Task: estimate the DFT-PBEsol result for the (001) surface of V2Ni3 (space group Cmcm) (8.2 Å film) (remark: doubtful).
Answer: magnetic moment 0.02 μB/atom

Q: What does PBEsol+D3(BJ) give for orthorhombic CuGeO3?
A: The magnetic moment is 0.19 μB/atom.

Q: What does BEEF-vdW give for a (110)-oriented intermetallic Sc2IrCo surface (space group Fm-3m) (d_slab = 8.9 Å)?
A: The magnetic moment is 0.10 μB/atom.

Q: What does DFT-HSE06 give for RbMoPO5Cl (space group P4/nmm)?
A: The magnetic moment is 0.11 μB/atom.

Q: What does DFT-HSE06 give for the (11-20) surface of cesium sodium manganese hydride (Cs2NaMnH6) (space group P-3m1) (d_slab = 6.2 Å)?
A: The magnetic moment is 0.20 μB/atom.

Task: estimate the HISS result for a (100)-oriented intermetallic Fe3Ir8 surface (space group C2/m) (d_slab = 12.2 Å).
Answer: magnetic moment 1.17 μB/atom

Q: What does TM give for intermetallic VCu2Ni (space group I-4m2)?
A: The magnetic moment is 0.31 μB/atom.

Q: What does HSE12 give for V2Ni10AsP (space group I4/mmm)?
A: The magnetic moment is 0.30 μB/atom.

Q: What does r²SCAN+rVV10 give for the (10-10) surface of CdCo2F6 (space group P-31m) (13.4 Å film)?
A: The magnetic moment is 0.67 μB/atom.

Q: What does DFT-PBEsol give for the (010) surface of titanium tantalum oxide (TiTaO4) (space group P2/c) (d_slab = 16.9 Å)?
A: The magnetic moment is 0.17 μB/atom.

Q: What does DFT-PBEsol give for praseodymium silver antimonide (PrAgSb2) (space group P4/nmm)?
A: The magnetic moment is 0.48 μB/atom.

Task: estimate the DFT-r2SCAN result for the (001) surface of CrSbSe (space group P213) (6.3 Å film).
Answer: magnetic moment 1.00 μB/atom

Task: estimate the DFT-HSE06 result for gadolinium bismuth oxide (GdBiO3) (space group Cm).
Answer: magnetic moment 1.40 μB/atom

Q: What does BLYP give for a thin (110)-oriented layer of intermetallic YScCu (slab thickness of about 12 Å, indexed in the ordered cell, Cu atoms nearest the surface replaced with Pd)?
A: The magnetic moment is 0.00 μB/atom.

Task: estimate the DFT-PBEsol result for a (10-11) film of FeSn (about 8 Å thick, with In for the outermost Sn).
Answer: magnetic moment 1.03 μB/atom

Task: estimate the DFT-HSE06 result for the (110) surface of Co4NiIn5 (space group P4/mmm) (4.4 Å film).
Answer: magnetic moment 0.75 μB/atom

Q: What does DFT-HSE06 give for a (110) film of Co2AlSi (about 8 Å thick (on the ordered crystal's own axes), with Zn for the outermost Al)?
A: The magnetic moment is 0.45 μB/atom.

Q: What does DFT-PBEsol give for cobalt iron silicide (Co2FeSi) (space group Pm-3m)?
A: The magnetic moment is 1.19 μB/atom.
In the lab, Co2FeSi (Heusler L2_1, Fm-3m) shows a saturation moment per atom of 1.5 μB (low temperature magnetometry).

Q: What does LDA (VWN) give for intermetallic CrCoNi2 (space group P4/mmm)?
A: The magnetic moment is 0.30 μB/atom.

Q: What does DFT (LDA) give for a (110)-oriented intermetallic ScTiCo2 surface (space group P4/mmm) (d_slab = 8.4 Å)?
A: The magnetic moment is 0.00 μB/atom.

Q: What does DFT-r2SCAN give for a thin (100)-oriented layer of intermetallic Co3Pt4Ni2 (slab thickness of about 8 Å, indexed in the ordered cell, Pt atoms nearest the surface replaced with Pd)?
A: The magnetic moment is 1.04 μB/atom.

Q: What does DFT-PBEsol give for the (110) surface of Fe2CoPd3 (space group P4/mmm) (5.6 Å film)?
A: The magnetic moment is 1.57 μB/atom.

Task: estimate the DFT-HSE06 result for Ba3HfTiMnO9 (space group P3m1).
Answer: magnetic moment 0.20 μB/atom

Q: What does DFT-PBEsol give for hafnium vanadium oxide (HfVO4) (space group P2/c)?
A: The magnetic moment is 0.17 μB/atom.

Q: What does BLYP give for a (10-10) film of Mn2Ge (about 14 Å thick, with Ni for the outermost Mn)?
A: The magnetic moment is 1.23 μB/atom.

Q: What does rev-vdW-DF2 give for a (110)-oriented intermetallic MoMnFeAl surface (space group F-43m) (d_slab = 8.2 Å)?
A: The magnetic moment is 0.47 μB/atom.

Q: What does DFT-HSE06 give for a (100)-oriented intermetallic FeCo5Ni12 surface (space group Cmmm) (d_slab = 10.4 Å) (remark: doubtful: the cells may be in different spin or electronic states, so their differences needn't come from the stated change)?
A: The magnetic moment is 1.24 μB/atom.

Task: estimate the DFT-PBEsol result for a (101) film of Fe2Co2Pd (about 11 Å thick (on the ordered crystal's own axes), with Pt for the outermost Co) (remark: doubtful: the cells may differ in a second way, such as a distortion that only some of them made, so their differences needn't come from the stated change).
Answer: magnetic moment 1.73 μB/atom

Task: estimate the HISS result for Fe4IrAl5 (space group P4/mmm) (remark: doubtful: the run may have ended in a false, metastable or unconverged electronic or spin state).
Answer: magnetic moment 0.76 μB/atom

Task: estimate the HISS result for CoPd4Al5 (space group P4/mmm).
Answer: magnetic moment 0.17 μB/atom

Task: estimate the vdW-DF-C09 result for intermetallic CrIr3 (space group P63/mmc).
Answer: magnetic moment 0.15 μB/atom

Task: estimate the DFT-HSE06 result for the (100) surface of calcium manganese nickel phosphide (CaMnNiP2) (space group I-4m2) (d_slab = 5.7 Å).
Answer: magnetic moment 0.65 μB/atom